First-principles data

Q: What does PBEsol give for TiSc$_2$N$_2$ [R$\bar{3}$m] (remark: without LO-TO splitting)?
A: The top zone-centre optical mode is 566 1/cm.

Q: What does PBEsol0 give for InAl3GaPAs4 [Cm]?
A: The calculated E$_g$ is 2.5 eV.

Q: What does PET-OMAD-S (machine-learned potential) give for GaIn$_6$YN$_8$ [P3m1] (remark: without LO-TO splitting)?
A: The top zone-centre optical mode is 620 1/cm.

Task: estimate the Stillinger-Weber (force field) result for Hg3SSeTe [Imm2].
Answer: lowest q = 0 optical phonon frequency ν$_{opt}$ (minus sign if imaginary) 49.52 1/cm

Task: estimate the r²SCAN result for SnGe$_2$C [R3m] (at a pressure of 6 GPa).
Answer: ΔV/V$_0$ -5.555 %

Experimentally, unstrained ZnS (4-layer polytype, P63mc) has a volume of 19.81 Å³/atom (diffraction).
Q: What does Stillinger-Weber (force field) give for 4H-ZnS ((0001) in-plane biaxial strain of +3.6%)?
A: The atomic volume is 20 Å3/atom.

Task: estimate the r²SCAN result for Hg$_3$Cd$_2$S$_3$Se$_2$ [Imm2] ((001) in-plane biaxial strain of -1.2%).
Answer: atomic volume 27 Å3/atom

Task: estimate the TASK result for Zn$_4$CaTe$_5$ [I$\bar{4}$m2].
Answer: m$_h$* (harmonic average over directions) 0.639 m₀